Calculated properties

Si8GeC3 [Pm, monoclinic] was studied in GGA-PBEsol, where its volume equals 15.1 Å³/atom.
Al2In2S5O [C2, monoclinic] was studied in GGA-PBEsol, where its volume equals 17.7 Å³/atom.
Within GGA-PBEsol, NbTaTiSi6 [P2, monoclinic] is found to have a volume of 14.2 Å³/atom.
ordered Hf1.5Zr1.5CN2 [Amm2, orthorhombic] was studied in GGA-PBE, where its volume equals 12.2 Å³/atom.
Within PET-MAD-S 1.6 (machine-learned potential), spinel CdY2Se4 is found to have a volume of 28.9 Å³/atom.
Cu4I3Cl [P-43m] was studied in GGA-PBEsol, where its volume equals 24.3 Å³/atom.
ordered Ga0.8Al0.2As0.2P0.2Sb0.6 [P1, triclinic] was studied in GGA-PBE, where its volume equals 26.6 Å³/atom.
Within PET-OMat-S (machine-learned potential), Cd7Ag [Fm-3m] is found to have a volume of 21.8 Å³/atom.
Within PET-OMat-S (machine-learned potential), Al3CuCoRu [Amm2, orthorhombic] is found to have a volume of 12.8 Å³/atom.
When MgO (Fm-3m) is measured, the volume is 9.34 Å³/atom (296 K, diffraction). MgO [Fm-3m] was studied in PBE+D3, where its volume equals 9.6 Å³/atom.
Within PET-MAD-S 1.6 (machine-learned potential), Zn3Hg3Te5Se [P31m, trigonal] is found to have a volume of 30.9 Å³/atom.
Within r2SCAN meta-GGA, ordered Al2.5In0.5NP2 [Pm, monoclinic] is found to have a volume of 17.5 Å³/atom.
In2AuCo [Cmmm, orthorhombic] was studied in GGA-PBE, where its volume equals 20.6 Å³/atom.
MoCo2 [Fd-3m] was studied in MACE-MPA-0 (machine-learned potential), where its volume equals 12.0 Å³/atom.
GeCSi6 [R3, rhombohedral] was studied in GGA-PBE, where its volume equals 16.1 Å³/atom.
ZnScAlO4 [Imma] was studied in GGA-PBEsol, where its volume equals 10.6 Å³/atom.
luzonite-type Al0.25Ga0.75As was studied in GGA-PBE, where its volume equals 23.7 Å³/atom.
WMo2Ta2HfC6 [Pm, monoclinic] was studied in GGA-PBE, where its volume equals 11.0 Å³/atom.
Within r2SCAN meta-GGA, MoTi3Zr2N6 [Cm, monoclinic] is found to have a volume of 10.5 Å³/atom.
AlZnSrSi2 [P3m1, trigonal] was studied in GGA-PBE, where its volume equals 22.6 Å³/atom.
Within PET-OMat-S (machine-learned potential), CoFeB2 [Pmc21, orthorhombic] is found to have a volume of 7.8 Å³/atom.
Measurements on CoSi2 (Fm-3m) find a volume of 12.87 Å³/atom (diffraction). Within r2SCAN meta-GGA, fluorite-type CoSi2 [Fm-3m] is found to have a volume of 12.5 Å³/atom.
Within r2SCAN meta-GGA, In3Ga2P2As3 [R3m] is found to have a volume of 25.1 Å³/atom.
Within PET-OMat-S+D3(BJ) (machine-learned potential), PbMg2IBr5 [Pm] is found to have a volume of 30.3 Å³/atom.
Within PET-MAD-S 1.6 (machine-learned potential), chalcopyrite CaGeN2 is found to have a volume of 13.2 Å³/atom.
When TiLaO3 (Pm-3m) is measured, the volume is 12.05 Å³/atom (diffraction). Within GGA-PBE, cubic TiLaO3 is found to have a volume of 12.4 Å³/atom.
Within r2SCAN+rVV10, MnTi2B6 [R-3m, rhombohedral] (remark: doubtful) is found to have a volume of 8.4 Å³/atom.
Li2NaH3 [P-3m1, trigonal] was studied in MACE-MPA-0+D3(BJ) (machine-learned potential), where its volume equals 9.3 Å³/atom.
Within GGA-PBEsol, spinel In2ZnO4 [Fd-3m, cubic] is found to have a volume of 12.7 Å³/atom.
Within GGA-PBEsol, Rb2ClBr [P4/mmm] is found to have a volume of 31.5 Å³/atom.
Within rev-vdW-DF2, ordered GeSe0.5S0.5 [Pm, monoclinic] is found to have a volume of 22.1 Å³/atom.
Within PET-OMat-S+D3(BJ) (machine-learned potential), Bi2Sr2Cs5Sb [I4mm, tetragonal] is found to have a volume of 49.4 Å³/atom.